DFT results

crystal & space group & method & result & expt. \\
\hline
C15b ZrNi5 & - & BEEF-vdW & lattice constant a 6.746 Å & a = 6.702 Å (C15b) \\
antifluorite Na2O & - & MS2 & lattice constant a 5.491 Å & a = 5.56 Å (fcc, 298 K) \\
ZrSnS3 & Pnma, no. 62 & BEEF-vdW & lattice constant a 9.569 Å; lattice constant b 3.770 Å; lattice constant c 14.355 Å & a = 9.188, b = 3.717, c = 13.839 Å (diffraction, on the paper's own axes) \\
Nb5Ga3 & I4/mcm, no. 140 & PBEsol & lattice constant a 10.245 Å; lattice constant c 5.015 Å & a = 10.306, c = 5.07 Å (W5Si3 type) \\